When SnTe (Fm-3m) is measured, the volume is 31.45 Å³/atom (diffraction). According to GGA-PBEsol, cubic tin telluride has a mean atomic volume of 31 Å^3/atom.

According to r²SCAN, the neutral point defect V(N) (site 3 of 3) in Hf4Zr2C3N3 (No. 8) (24-atom supercell, referenced to the pure elements) (remark: doubtful) has an energy of formation of 3.5 eV.

At the GGA-PBE level, the neutral point defect W(Ta) (next to 8 Ta) in Ta2W (No. 123) (24 atoms per supercell) shows a D(E) averaged from about 0.4 eV below to about 0.4 eV above E_F of 0.880 states/eV per atom.

According to AM05, a (001)-oriented surface of α-Sr2VO4 (No. 139) (18.9 Å thick film) has a net magnetization of 0.1 μB per atom.

At the r²SCAN level, a (001)-oriented surface of manganese molybdate (No. 13) (7.1 Å thick film) (remark: not the ground state) shows a max. atomic spin moment m_s of 3.155 μ_B.

At the GGA-PBE level, a neutral Mg vacancy in MgZn2Te3 (Pmm2) (24-atom cell) (remark: doubtful: the moment doesn't fit the electron count, so bands are partly filled on this k-mesh) shows a net μ_spin per cell of 0.619 μ_B and a max. atomic spin moment m_s of 0.080 μ_B.

At the GGA-PBEsol level, a (11-20)-oriented surface of Pb3C2Ge (No. 156) (3.9 Å thick film) shows a D(E) averaged from about 0.2 eV below to about 0.2 eV above E_F of 0.330 states/eV per atom.

At the SevenNet-l3i5+D3(BJ) (machine-learned potential) level, MgCdZnO3 (No. 11) shows a shear modulus (VRH average) of 57.32 GPa, a polycrystalline Young's modulus (Hill) of 152.4 GPa, a ν (Hill average) of 0.329, a longitudinal wave speed c_L in a polycrystal of 5.938 km s⁻¹, a polycrystalline transverse sound velocity of 2.997 km s⁻¹ and a Debye temperature Θ_D from the average sound velocity of 451.9 K.

According to PBE+D3(BJ), the point defect I(Se) in Sn2S3Se (No. 156) (1 out of 4) (remark: doubtful) has a ΔE_sub of -0.1 eV.

According to r²SCAN, the neutral point defect V(Pt) in PtCu2 (No. 139) (27 atoms per supercell) has a D(E) averaged from about 0.4 eV below to about 0.4 eV above E_F of 0.426 states/eV per atom.

At the r²SCAN level, the point defect Pb(Al) in Nb6AlSiC4 (No. 187) (1 out of 4) (remark: doubtful: it includes the strain energy of another functional's geometry) shows a ΔE_sub of 1.3 eV.

According to GGA-PBEsol, a (001)-oriented surface of cubic dititanium carbide (4.3 Å thick film) has an E_surf of 2.1 J m⁻².

According to r²SCAN, the (001) surface of rock-salt TaC (Fm-3m) (13.3 Å film) has a D(E) averaged from about 0.2 eV below to about 0.2 eV above E_F of 0.261 states/eV per atom.

According to GGA-PBEsol, a (010)-oriented surface of Mg3Zn2O5 (No. 71) (6.4 Å thick film) has an electron affinity of 2.8 eV.

According to LDA, W2Se3Te (No. 12) (remark: doubtful) has a conduction-band effective mass of 0.47 mₑ.

According to r²SCAN+D4, the (11-20) surface of InGa2AsSb2 (P3m1) (6.6 Å film) has an ionization energy of 5.0 eV.

According to GGA-PBE, a (11-20)-oriented surface of HfZr2S6 (No. 164) (7.0 Å thick film) (remark: doubtful: it includes the strain energy of another functional's geometry) has an E_surf of 0.2 J m⁻².

At the PBE+D3(BJ) level, a (001) slab of SnBi (~10 Å thick, outermost Sn replaced by Zn) shows a work function Φ of 4.0 eV.

At the LDA level, Ga3AlN4 (Cm) shows an average distance between Ga and its 4 nearest neighbours of 1.930 angstrom.

At the LDA level, the point defect In(Fe) (site 2 of 3) in MnFe5Se6 (No. 164) (dopant: In, 6.67%) (remark: doubtful) shows a D(E) averaged from about 0.4 eV below to about 0.4 eV above E_F of 0.967 states/eV per atom, a spin polarization ratio near the Fermi energy of -20.37 %, a net μ_spin per cell of 23.55 μ_B and a max. atomic spin moment m_s of 3.025 μ_B.

According to GGA-PBEsol, LaBC (No. 107) has a D(E) averaged from about 0.2 eV below to about 0.2 eV above E_F of 0.564 states/eV per atom and an average Fermi velocity of 3.124 10⁵ m/s.

At the GGA-PBEsol level, a (10-10)-oriented surface of Zr2NbC2N (No. 164) (11.2 Å thick film) shows a work function Φ of 3.7 eV.

According to LDA, GeSb2Se2Te2 (No. 160) has an E_f of -0.2 eV/atom.

At the SevenNet-0 (machine-learned potential) level, the point defect Mg(Al) in GaAlN2 (No. 26) (1 out of 8) shows a ΔE_sub of 2.2 eV.